MS2 gives Au3Cd(111) [Pm-3m, No. 221] (film thickness 9.7 Å) (remark: doubtful) an average DOS within approximately ±0.2 eV of the Fermi level of 0.296 states/eV per atom.

HSE gives S_{P} in a sheet of AgBiPCl (biaxial strain ε_∥ = +1%, S doping level 25%) (remark: doubtful) an IP of 3.95 eV.

GGA-PBEsol gives Ni2In3(0001) [P-3m1, No. 164] (film thickness 10.5 Å) an average DOS within approximately ±0.2 eV of the Fermi level of 0.451 states/eV per atom.

PBE+U gives a 2D sheet of MnOF [Pnma, No. 62] (1L) a maximum local spin moment of 3.842 μB.

PW91 gives Sb_{S} (next to 3 Mg and 1 Zn) in ordered Mg0.5Cd0.25Zn0.25S [Pm, No. 6] (1 of 16 replaced) (remark: doubtful) a M_tot per cell of 0.333 μB and a maximum local spin moment of 0.185 μB.

PET-OMat-S (machine-learned potential) gives the (100) surface of WRuO4 [P-421m] (4.8 Å film) a γ_surf of 1.45 J m⁻².

WC gives V_{O}^{0} in spinel MgIn2O4 (28-atom cell, chemical potentials of the pure elements) (remark: doubtful: it includes the strain energy of another functional's geometry) a defect formation enthalpy ΔH_f of 4.37 eV.

GGA-PBEsol gives CdTe(110) (film thickness 9.2 Å) an IP of 5.27 eV. Experiment gives the (110) surface of CdTe (F-43m) an ionisation energy of 5.78 eV ((110) face).

GGA-PBE predicts that FeCoAs2(100) [Pmn21, No. 31] (film thickness 5.1 Å) (remark: doubtful: it includes the strain energy of another functional's geometry) has a γ_surf of 1.97 J m⁻².

DFT-LDA gives θ-Al2O3(100) [C2/m, No. 12] (film thickness 17.4 Å) an electron affinity (EA) of 2.50 eV. Measurements on Al2O3 (phase not stated) find an electron affinity of 1.35 eV.

GGA-PBEsol predicts that Al3P2As [P3m1] has a ΔH_f of -0.52 eV per atom.

HSE06@PBE gives N_{O} (6-fold site) in A-type La2O3 (doped at 1 in 18, biaxially strained by +1% in the (0001) plane) (remark: doubtful) a M_tot per cell of 1 μB.

r²SCAN gives ordered Sn0.25Si0.25Ge0.5O2 [C2, No. 5] a volumetric mass density of 3.834 g/cm³, a mean NN distance of 1.710 Å, an a of 7.058 Å, a lattice constant b of 7.024 Å, a c of 7.340 Å and a conventional unit cell angle β of 90.14 °.

PBE+D4 gives V_{Al}^{0} in ordered Ga0.5Al0.5As0.5Sb0.5 [R3m, No. 160] ((0001) biaxial strain ε = +0.8% (indexed on the ordered crystal's axes), 28 atoms per cell) (remark: doubtful: the moment doesn't fit the electron count, so bands are partly filled on this k-mesh) a M_tot per cell of 0.742 μB and a maximum local spin moment of 0.076 μB.

GGA-PBEsol predicts that the (100) surface of InAl2P2As [Imm2] (6.0 Å film) has a γ_surf of 0.87 J m⁻².

GGA-PBE gives Zr3CN2 [Immm, No. 71] an a of 3.279 Å, a lattice constant b of 4.626 Å, a c of 9.850 Å, a volumetric mass density of 6.972 g/cm³, a mean NN distance of 2.308 Å and a minimum interatomic distance of 2.304 Å.

GGA-PBEsol gives Ti2SiGe [Pmma] a bulk modulus B of 117 GPa.

GGA-PBEsol predicts that InVC2 [P63mc, No. 186] has a theoretical energy gap of 0.59 eV.

GGA-PBE predicts that a neutral Al-on-Sc antisite (site 2 of 3) in Sc2AlN3 [P2/m] (24-atom cell) has an average outward movement of the atoms coordinating the defect site of -0.067 Å and a largest displacement of a host atom of 0.082 Å.

r²SCAN predicts that CoFe(001) [Imma, No. 74] (film thickness 11.9 Å) has a net magnetization of 2.33 Bohr magnetons per atom.

SevenNet-0 (machine-learned potential) gives a sheet of 1T-TiSe2 [P-3m1] (1 layer) (remark: doubtful: it includes the strain energy of another functional's geometry) a ΔH_f of -1.14 eV per atom.

GGA-PBEsol predicts that Li2Mg3As2Se [P4/mmm] has an average DOS within approximately ±0.4 eV of the Fermi level of 0.197 states/eV per atom, a modulus of rigidity (Hill average) of 26.21 GPa, a Hill Young's modulus E_H of 67.69 GPa, an elastic constant C11 of 85.50 GPa, an elastic constant C12 of 57.94 GPa and an elastic constant C13 of 24.97 GPa.

vdW-DF-cx gives monoclinic ZrO2(010) (film thickness 5.2 Å) an electron affinity (EA) of 1.30 eV. Measurements on ZrO2 (phase not stated) find an electron affinity of 2.5 eV.

HSE06@PBE predicts that Mg2AsBr [R-3m, No. 166] has a theoretical energy gap of 1.41 eV.